DFT results

Crystal; Symmetry; Case; Functional; Remark; Result; experiment
Cu3Se2Te2V; Cmm2; ordered P1 structure; DFT-PBEsol; -; total energy with respect to the Cmm2-ordered phase 0.000 meV atom⁻¹; -
GeNi3Pd3Si5; P4mm; -; DFT-PBEsol; -; formation energy per atom -0.50 eV atom⁻¹; -
BiO4Y; I4_1/amd; -0.8% (001) biaxial strain; DFT-HSE06; -; computed bandgap energy 2.48 eV; -
AlOZr3; Cmcm; -; DFT-PBEsol; -; "D(E) averaged from about 0.2 eV below to about 0.2 eV above EF 0.568 states/eV per atom; Hill shear modulus 74.15 GPa; E_VRH 190.4 GPa; Poisson's ratio (Hill) 0.284; longitudinal sound velocity vl (polycrystalline) 6.271 km/s; transverse elastic wave velocity in the polycrystal 3.447 km/s"; -
CoInNi2Sb; P-6m2; -; OFR2; doubtful: it includes the strain energy of another functional's geometry; formation energy per atom -0.06 eV atom⁻¹; -
CoNi3Sn6Y; Cm; -1% (001) biaxial strain; TM; -; D(E) averaged from about 0.4 eV below to about 0.4 eV above EF 0.561 states/eV per atom; -
FeVO4; Cmmm; -; DFT-r2SCAN; doubtful: the cell may not be fully relaxed; net magnetization 0.82 μB/atom; -
Cd5HgS3Te3; Cm; -1.6% (001) biaxial strain; LAK; -; orientationally averaged effective hole mass (harmonic average) 0.277 m0; -
GaPd5Zr; P4/mmm; -2% uniaxial deformation along [001]; DFT-PBEsol; -; volume 15.7 Å3/atom; -
FeO6Pb2Sn; R-3; R-3 ordering, 0% unlike pairs; DFT-r2SCAN; -; computed bandgap energy 0.00 eV; -
Cr2NbO8V; P2/m; -; DFT-PBEsol; -; volume 10.1 Å3/atom; -
Cr6Fe7; R-3m; +2% (0001) biaxial strain; rMS-RPBEl; doubtful; net magnetization 0.27 μB/atom; -
CoNi5PdPt; P4/mmm; uniaxial [110] strain of +1%, laterally clamped; DFT-PBEsol; -; "average nearest-neighbor distance 2.475 Å; minimum first-shell distance around Ni 2.435 Å; longest center-to-vertex distance in the Ni coordination polyhedron 2.620 Å"; -
ordered Hg0.2Mg0.8S0.6Se0.4; Imm2; -; DFT-r2SCAN; -; electron effective mass m* 0.28 m0; -
O8P2Zn3; P-1; -; DFT-HSE06; -; Debye temperature from elastic constants 449.3 K; -
BaBi2Ga2O7; R32; on the lattice of BaBi2Al2O7; DFT-HSE06; -; computed bandgap energy 4.38 eV; -
SrB2O3F2; P31m; -; DFT-PBEsol; -; formation energy per atom -3.04 eV atom⁻¹; -
BiSb3SeTe5; -; sheet, uniaxial strain of +1% in the sheet plane, transverse to the shortest primitive vector; DFT-r2SCAN; -; computed bandgap energy 0.89 eV; -
Co2Pd2Ni3; Cm; +3% shear strain between [010] and [100]; MACE-MPA-0 (machine-learned potential); -; "strain-induced change in total energy 4.127 meV atom⁻¹; shear stress component 3.556 GPa"; -
Cr2HfN5Ti2; R3m; -; DFT-r2SCAN; -; "D(E) averaged from about 0.2 eV below to about 0.2 eV above EF 0.288 states/eV per atom; spin polarization ratio near the Fermi energy -25.87 %; largest local magnetic moment (spin contribution) 2.410 μB"; -
NiMoSb2; P63/mmc; -; MACE-MPA-0 (machine-learned potential); -; "Hill shear modulus 66.94 GPa; E_VRH 172.5 GPa; elastic stiffness constant C11 192.0 GPa; elastic stiffness constant C12 96.78 GPa; elastic stiffness constant C13 105.6 GPa; elastic stiffness constant C33 230.9 GPa"; -
CdPbSe6Sn4; C2/m; -; MS-B86bl; doubtful: the gap is so narrow that the bands may be inverted; orientationally averaged effective hole mass (harmonic average) 0.169 m0; -
AlInSe6Zn3; R3; -; DFT-PBEsol; -; "minimum optical phonon frequency ω_min at the Γ point (imaginary modes negative) 48.89 cm-1; E_onset (α = 10 μm⁻¹) 2.755 eV; reflectivity at 589 nm 26.63 %; real refractive index (589 nm) 3.120; extinction coefficient κ (λ = 589 nm) 0.184; real refractive index (193 nm) 1.982"; -
Ge4Ni2Pd; R-3m; -; DFT-r2SCAN; -; volume 15.2 Å3/atom; -
InPtSi; P4/nmm; -0.75% uniaxial deformation along [110]; MACE-MPA-0 (machine-learned potential); -; volume 19.1 Å3/atom; -
GePdZr; P6_3mc; -; AM05; -; formation energy per atom -0.87 eV atom⁻¹; -
YTaN2O; Pmc21; -; r²SCAN+rVV10; -; computed bandgap energy 2.83 eV; YTaN2O (alloy, Pnma): band gap = 2.1 eV (diffuse reflectance)
Ba2GeHfO6; P4/mmm; -; DFT-PBEsol; doubtful; electron effective mass m* 0.36 m0; -
AlCu2FeO4; P-31m; -; PBEsol+DMFT; -; "maximum PM-phase persistent d-shell moment 4.756 μB; max. d-shell μ_inst 4.779 μB"; -
KO2Y; P6_3/mmc; -; DFT-PBEsol; -; formation energy per atom -2.85 eV atom⁻¹; -
BiHgP; R3m; -; SevenNet-0 (machine-learned potential); doubtful: it relaxed to a cell whose proportions differ from the given one's by over 8%; minimum optical phonon frequency ω_min at the Γ point (imaginary modes negative) 23.02 cm-1; -
AlMo2N; P6_3/mmc; -; DFT-HSE06; doubtful: it includes the strain energy of another functional's geometry; formation energy per atom -0.23 eV atom⁻¹; -